Zr5Pb3 (P63/mcm): theory against experiment

### Volume
| source | value | notes |
|---|---|---|
| expt. | 23.04 Å³/atom | diffraction |
| optB88-vdW | 23.69 Å³/atom | calculated |
| BLYP | 24.96 Å³/atom | calculated |
| vdW-DF2 | 25.54 Å³/atom | calculated |
| rev-vdW-DF2 | 23.38 Å³/atom | calculated |
| RPBE | 24.36 Å³/atom | calculated |
| HSE | 23.25 Å³/atom | calculated |
| r2SCAN0 | 23.25 Å³/atom | calculated |
| PBE0 | 23.31 Å³/atom | calculated |
| GGA-PBEsol | 22.92 Å³/atom | calculated |
| r²SCAN | 23.62 Å³/atom | calculated |
| PET-OMATPES (a learned potential that was trained on r2SCAN), at its own relaxed structure and not DFT's | 23.67 Å³/atom | calculated |
| LDA | 22.38 Å³/atom | calculated |
| r2SCAN+D3 | 23.23 Å³/atom | calculated |
| GGA-PBE | 23.83 Å³/atom | calculated |

### Band gap
| source | value | notes |
|---|---|---|
| expt. | 0 eV | D8_8, a metal, no gap |
| GGA-PBE | 0.00 eV | calculated |
| r2SCAN+rVV10 | 0.00 eV | calculated |
| r²SCAN | 0.00 eV | calculated |
| GGA-PBEsol | 0.00 eV | calculated |